Simulation summary

Crystal	Space group	System	Method	Remark	Result	measured
K₂Zn₃Te₄	#215	at 1 GPa	PBEsol+D3(BJ)	-	calculated E_g 1.11 eV	-
orthorhombic MgGeN2	Pna21	+2% uniaxial strain along [010]	DFT-PBEsol	-	CBM effective mass 0.24 m_0	-
AlB2-type TaB2	P6/mmm	-	PET-OMat-S (machine-learned potential)	without LO-TO splitting	highest phonon wavenumber at q = 0 (without LO–TO splitting) 775 cm⁻¹	-
Mg₂HgZn₃S₆	#156	-	DFT-r2SCAN	-	CBM effective mass 0.23 m_0	-
Mn₃Al	#139	+1% biaxial strain in the (001) plane	DFT-r2SCAN	-	D(E) averaged from about 0.2 eV below to about 0.2 eV above E_F 0.571 states/eV per atom; mean magnitude of the group velocity on the Fermi surface 2.904 10⁵ m/s; near-E_F spin polarization -67.93 %; maximum site-projected spin moment 3.693 μB	-
Pb₂HfSnO₆	#25	+1.6% uniaxial strain along [100]	DFT-PBEsol	-	m_h* (harmonic average over directions) 0.618 m_0; E_strained − E_unstrained 2.246 meV per atom; uniaxial normal stress (compression negative) 3.442 GPa	-
Mn2Co4GeSb	R-3m	-3% biaxial strain in the (0001) plane	DFT (LDA)	-	maximum site-projected spin moment 2.883 μB; average in-plane normal stress (+ tensile, − compressive) -11.83 GPa	-
NbAsP	#8	-	SevenNet-0 (machine-learned potential)	-	G_Hill 36.00 GPa; Young's modulus E in the Hill approximation 98.14 GPa	-
ordered MnSe₀.₅Te₀.₅	#187	-	DFT-PBE	-	E_form -0.29 eV per atom	-
ReMo₃S₅Te₃	#156	-	DFT-r2SCAN	-	D(E) averaged from about 0.4 eV below to about 0.4 eV above E_F 0.248 states/eV per atom	-
SnF₂	#92	-	DFT-PBE	-	lowest q = 0 optical phonon frequency ν_opt (minus sign if imaginary) 31.29 cm⁻¹; average electronic part of the relative permittivity 3.211; long-wavelength refractive index n_∞ averaged over polarisation directions 1.792; optical birefringence (extraordinary minus ordinary) 0.008	-
RuTaO₄	#14	-	DFT-PBE	-	net spin moment 0.10 μB/atom	-
ordered WS₁.₅Se₀.₅	#26	-	GFN1-xTB (tight binding)	-	relative energy vs. Pmn21 ordering 1.256 meV per atom	-
Zn2As2O7	C2/m	-	DFT-PBE	-	volume 12.5 Å³/atom	Zn2As2O7 (C2/c): volume = 12.13 Å³/atom (240 K, diffraction)
rock-salt TiN	#225	-1.5% biaxial strain in the (001) plane	PET-OMAD-S (machine-learned potential)	without LO-TO splitting	highest phonon wavenumber at q = 0 (without LO–TO splitting) 572 cm⁻¹	-
K2HgAs	P63/mmc	+1% biaxial strain in the (10-10) plane	DFT-PBEsol	-	D(E) averaged from about 0.2 eV below to about 0.2 eV above E_F 0.677 states/eV per atom; E_strained − E_unstrained 0.216 meV per atom; average in-plane normal stress (+ tensile, − compressive) 0.218 GPa	-
Mg6AuAg	P4/mmm	P4/mmm order with 33% unlike pairs	DFT-PBEsol	-	D(E) averaged from about 0.4 eV below to about 0.4 eV above E_F 0.338 states/eV per atom	-
Ba₂AlTaO₆	#225	-	DFT-PBEsol	-	volume 12.5 Å³/atom	-
2H-SnS₂	#164	at 6 GPa	DFT-HSE06	-	calculated min. direct gap 2.223 eV	SnS2 (P-3m1) at ambient pressure: smallest direct gap = 2.88 eV (optical measurement)
YSb₂BN₄	#8	at 6 GPa	HSE06@PBE	-	calculated E_g 0.91 eV	-
Au₄C₃	#166	-	DFT-PBEsol	-	D(E) averaged from about 0.2 eV below to about 0.2 eV above E_F 0.419 states/eV per atom	-
Cd₅HgS₃Se₃	#8	+1% biaxial strain in the (001) plane	DFT-PBE	-	m_h* (harmonic average over directions) 0.154 m_0; E_strained − E_unstrained 1.084 meV per atom; average in-plane normal stress (+ tensile, − compressive) 0.600 GPa	-
Mo4CoNi	R-3m	at 6 GPa	DFT-PBE	-	volume 15.0 Å³/atom	-
Pd₅GaAs	#123	-	DFT-PBEsol	-	volume 15.1 Å³/atom	-